Simulation summary

Li6PO5I [F-43m, #216]
functional: GGA-PBEsol
remark: doubtful
directional harmonic mean hole mass ⟨1/m_h*⟩⁻¹: 3.156 m₀

HgMg3Se3Te [P3m1, #156]
functional: GGA-PBEsol
remark: without LO-TO splitting
top zone-centre optical mode: 284 cm⁻¹

AuCu5Al2 [I4/mmm]
functional: MACE-MPA-0 (machine-learned potential)
heat of formation: -0.18 eV/atom

Pb3CaTe4 [Cmmm, #65]
functional: HSE
computed min. direct gap: 1.299 eV

In2AlN3 [P3m1, #156]
functional: GGA-PBEsol
lowest zone-center optical phonon frequency (negative if imaginary): 69.84 cm⁻¹
direction-averaged lattice contribution to the thermal conductivity at 300 K: 58.95 W/(m K)
phonon thermal conductivity perpendicular to the c-axis at 300 K: 65.63 W/(m K)
c-axis phonon thermal conductivity κ_ph at T = 300 K: 45.58 W/(m K)
mean κ_lat of the monoisotopic crystal at T = 300 K: 59.37 W/(m K)

Ga2In2N3As [Cm, #8]
functional: TASK
computed bandgap: 0.00 eV

Al3PSb2 [I-4m2, #119], +1% (110) biaxial strain
functional: r²SCAN
lattice parameter along the a axis: 4.204 angstrom
c-axis length: 17.99 angstrom
density: 3.712 g cm⁻³
average distance from each atom to its closest neighbor: 2.554 angstrom
shortest center-to-vertex distance in the Al coordination polyhedron: 2.461 angstrom
longest Al–neighbour distance in the first coordination sphere: 2.648 angstrom

CmNi2 [Fd-3m, #227]
functional: GGA-PBEsol
net spin moment: 0.00 μ_B/atom

LaMo2C2 [I4/mmm, #139]
functional: TM
electronic density of states near the Fermi level (within about 0.4 eV): 0.512 states/eV per atom

LaPdPt4 [Cmmm, #65]
functional: PBEsol+DMFT
largest long-lived d-shell local moment in the paramagnetic state: 0.050 μ_B
largest instantaneous d-shell magnetic moment: 0.789 μ_B
quasiparticle mass enhancement: 1.020

ScAsS2 [P1, #1]
functional: GGA-PBEsol
effective mass of electrons: 0.87 m₀

Ga5Al3Sb8 [P3m1, #156]
functional: PET-OMat-S (machine-learned potential)
remark: without LO-TO splitting
top zone-centre optical mode: 310 cm⁻¹

Hf3RuCN3 [Pm-3m, #221]
functional: GGA-PBEsol
computed bandgap: 0.00 eV

CaF2-type NiSi2, +3.6% (111) biaxial strain
functional: GGA-PBEsol
V/N: 13.6 Å^3/atom
experiment: unstrained NiSi2 (Fm-3m): volume = 13.17 Å³/atom (diffraction)

RbScO2 [P63/mmc, #194], ε_[1-100] = -1%, uniaxial
functional: MS0
V/N: 14.8 Å^3/atom
experiment: unstrained RbScO2 (P63/mmc): volume = 14.63 Å³/atom (diffraction)

Ca3BN3 [P4/mmm, #123]
functional: DFT-LDA
remark: without LO-TO splitting
top zone-centre optical mode: 1713 cm⁻¹

CuSi [Immm]
functional: r²SCAN
lattice parameter along the a axis: 2.508 angstrom
unit-cell edge length b: 3.645 angstrom
c-axis length: 12.10 angstrom
density: 5.503 g cm⁻³
average distance from each atom to its closest neighbor: 2.416 angstrom

FeCo3Pt2 [P2/m, #10]
functional: r²SCAN
computed bandgap: 0.00 eV

Cd8Se5Te3 [P3m1]
functional: WC
computed bandgap: 0.00 eV

MgAl2O4 [R3m]
functional: PET-OMAD-S (machine-learned potential)
V/N: 9.5 Å^3/atom
experiment: MgAl2O4 (Fd-3m): volume = 9.45 Å³/atom (diffraction)

Rb2MnF4 [I4/mmm]
functional: HISS
V/N: 17.8 Å^3/atom

KMgAgTe2 [I-4m2, #119]
functional: DFT-LDA
effective mass of electrons: 0.15 m₀

TiMoCN [Pmm2, #25]
functional: RPA@r²SCAN
heat of formation: -0.53 eV/atom

Ti4Fe [I4/m], at 12 GPa
functional: PET-OMat-S (machine-learned potential)
lowest zone-center optical phonon frequency (negative if imaginary): 81.38 cm⁻¹